DFT results

r2SCAN meta-GGA gives Al2CaO4 (P6_3) a static permittivity of 9.0. r2SCAN meta-GGA predicts that Ir3Mg (Imm2) has a density of 17.34 g/cm³, an energy above competing phases of -42 meV/atom, a cohesive energy of 6.05 eV/atom and a states at Fermi level of 0.43 per eV per atom. r2SCAN+D4 predicts that Lu2C3Cl2 (P-3m1) has an energy of formation of -1.20 eV per atom. HSE06 hybrid DFT predicts that InBaLiAs2 (I-4m2) has a calculated least direct gap of 0.91 eV, a density of 5.41 g/cm³ and an energy above competing phases of -44 meV/atom. PBEsol, at 300 K with vibrations predicts that TbTl9 (Cmmm) has a volume at 300 K with vibrations by PBEsol of 28.15 Å³ per atom. r2SCAN+rVV10 gives Pb3Bi2Se6 (R-3m) a calculated excess of a free layer's least direct gap over its band gap of 0.03 eV, a depth of a free layer's highest filled level below the vacuum's of 5.83 eV, a step in the vacuum level across a free layer of 0.00 eV, a calculated excess of a free layer's band gap over the crystal's of 0.16 eV and a net moment of a free layer of 0 μB per nm². r2SCAN+rVV10 predicts that TlOBr (R-3m) has a hole mass in the heaviest direction of 35.913 mₑ, a holes' distance to the next band at their edge of 0.00 eV and a mean electron mass within the layers of 0.17 mₑ. r2SCAN+rVV10 with independent particles and r2SCAN+rVV10's gap gives Sn2Sb2Te5 (R-3m) an electronic permittivity by independent particles of 41.63 and a spread of the onset of absorption between polarisations of 0.11 eV. r2SCAN+rVV10 predicts that BeNaPO4 (P2_1/c) has a volume of 11.1 Å³ per atom. r2SCAN meta-GGA gives BeV2O6 (C2) an electronic permittivity by r2SCAN of 3.81. r2SCAN+rVV10 gives Zr2CN (P4/mmm) a calculated band gap of 0.00 eV. In the lab, CuLi2O2 (Immm) shows a saturation moment per atom of 0.198 μB (single crystal, in a saturating field, 1.45 K, pulsed-field magnetization to 60 T). In the lab, CuLi2O2 (orthorhombic Immm) shows an ordered moment of 0.963 μB (single crystal, for Cu, 2 K, single-crystal neutron diffraction). r2SCAN meta-GGA predicts that CuLi2O2 (C2/m) has a largest atomic moment of 0.64 μB, a magnetisation of 0.00 T and a lead of parallel spins over the best other order of -7 meV per magnetic atom.